First-principles data

1. CoFe, (110) film, about 8 Å thick: RPBE calculated Eg 0.00 eV
2. MgSiP2 (No. 33): HSE06@PBE calculated Eg 2.54 eV [expt.: MgSiP2 (I-42d): band gap = 2.2 eV]
3. Zr4Al2CN (No. 164), neutral aluminum-site vacancy, relative to the pure elements, supercell of 32 atoms: DFT (PBE) (remark: doubtful: it includes the strain energy of another functional's geometry) energy of formation 2.76 eV
4. HgIn2 (No. 139): PW91 DOS within ~0.4 eV of EF 0.433 states/eV per atom
5. AuSn3 (P4/mmm): DFT (PBEsol) length of lattice vector a 2.958 angstrom, length of lattice vector c 11.68 angstrom, volumetric mass density 8.987 g/cm³, average nearest-neighbor distance ⟨dNN⟩ 2.779 angstrom, minimum interatomic distance 2.719 angstrom
6. Al4P2AsSb (No. 8), (010) face, 10.1 Å thick: PBE+D4 electron affinity (EA) 4.61 eV
7. PtNiSi2 (No. 31), (100) face, 3.5 Å thick: DFT (PBEsol) vacuum work function 4.66 eV
8. Zn2SnSiO6 (No. 146): DFT (PBE) length of lattice vector a 5.135 angstrom, length of lattice vector c 13.95 angstrom
9. LaY3Zr4O14 (No. 166): r2SCAN meta-GGA ΔHf -3.85 eV/atom
10. TiPdSi2 (Pmn21): DFT (PBEsol) average volume per atom 14.1 Å^3/atom
11. In2GaP3 (P3m1), neutral P interstitial, 24-atom cell: r²SCAN+D3(BJ)-ATM (remark: doubtful) net μ_spin per cell 0.333 μB, max. atomic spin moment ms 0.057 μB
12. MgCdZn2O4 (No. 38), (010) face, 7.9 Å thick: r2SCAN meta-GGA surface energy σ 2.63 J/m²
13. HfZr2N3 (No. 139): SevenNet-l3i5 (machine-learned potential) average volume per atom 12.1 Å^3/atom
14. cubic double perovskite Cs2AgInBr6: HSE06 hybrid DFT calculated Eg 1.17 eV [expt.: optical gap = 2.36 eV (powder, diffuse reflectance)]
15. NbVO5 (Cm), (010) surface, 7.4 Å film: PBE0+D3(BJ)-ATM electron affinity (EA) 4.26 eV
16. Al5GaN6 (No. 157), (10-10) face, 4.7 Å thick: SevenNet-l3i5+D3(BJ) (machine-learned potential) surface energy σ 2.74 J/m²
17. beta-Ga2O3 (No. 12), (100) face, 12.1 Å thick: PW91 ionisation energy 7.11 eV
18. B3NP2 (No. 44), (100) face, 6.0 Å thick: MACE-MPA-0 (machine-learned potential) surface energy σ 1.12 J/m²
19. Hg4Se3S (No. 215): AM05 (remark: doubtful) G_Hill 11.24 GPa, Hill-averaged Young's modulus 31.42 GPa, Poisson's ratio (Voigt–Reuss–Hill average) 0.398, polycrystalline longitudinal elastic wave velocity vl 2.947 km/s, transverse sound velocity vt of the polycrystalline aggregate 1.213 km/s, ΘD (elastic) 132.9 K
20. KCd13 (No. 226), substitutional aluminum impurity at the cadmium site (12-fold site), 1-in-26 replacement: DFT (PBEsol) substitutional energy 0.18 eV
21. HfZr2Ti2N5 (No. 139): TPSS DOS within ~0.4 eV of EF 0.401 states/eV per atom
22. 9R Li (No. 166), (11-20) face, 4.6 Å thick: PET-OMat-S (machine-learned potential) surface energy σ 0.47 J/m²
23. AuTlI4 (No. 14): rev-vdW-DF2 length of lattice vector a 8.251 angstrom, lattice parameter b 4.853 angstrom, length of lattice vector c 13.85 angstrom, volumetric mass density 6.316 g/cm³, average nearest-neighbor distance ⟨dNN⟩ 2.803 angstrom, cell angle beta (conventional cell) 120.5 °
24. YTaO4 (No. 4): SevenNet-0 (machine-learned potential) bulk modulus K 158 GPa
25. LaY3Al8 (P-4m2), neutral La-on-Y antisite (next to 12 Al, 2 La and 2 Y), 24-atom cell: PW91 DOS within ~0.4 eV of EF 0.525 states/eV per atom
26. ZrVSe4 (No. 7), neutral vanadium self-interstitial, 24-atom simulation cell: DFT (PBEsol) largest atomic shift in the host crystal 0.436 angstrom
27. In2AsP (No. 115): PBE+D3(BJ) G_Hill 28.00 GPa, Poisson's ratio (Voigt–Reuss–Hill average) 0.296, polycrystalline longitudinal elastic wave velocity vl 4.329 km/s, transverse sound velocity vt of the polycrystalline aggregate 2.330 km/s, ΘD (elastic) 258.1 K
28. ZrNbC2 (No. 166), neutral niobium-on-zirconium antisite defect, relative to the pure elements, supercell of 28 atoms: PET-MAD-S 1.6 (machine-learned potential) energy of formation 0.86 eV
29. GaSb, thin (110)-oriented layer, about 9 Å thick, with phosphorus in place of the outermost antimony: HSE06 hybrid DFT ionisation energy 5.22 eV
30. orthorhombic GeS: rVV10 calculated smallest direct gap 1.344 eV [expt.: smallest direct gap = 1.7 eV (single crystal, 20 K, photoreflectance)]
31. chalcopyrite ZnSnSb2, (110) face, 8.9 Å thick: HSE03 ionisation energy 4.77 eV
32. LiAgCO3 (No. 4): SevenNet-0 (machine-learned potential) G_Hill 13.60 GPa, Hill-averaged Young's modulus 35.61 GPa, maximum phonon frequency at Γ (simulation cell) 1515 1/cm, Poisson's ratio (Voigt–Reuss–Hill average) 0.309, polycrystalline longitudinal elastic wave velocity vl 3.531 km/s, transverse sound velocity vt of the polycrystalline aggregate 1.857 km/s